Calculated properties

formula & symmetry & experimental value & method & average volume per atom [Å^3/atom] \\
\hline
KErTe2 & R-3m & volume 34.06 Å³/atom (diffraction) & r²SCAN+rVV10 & 34.5 \\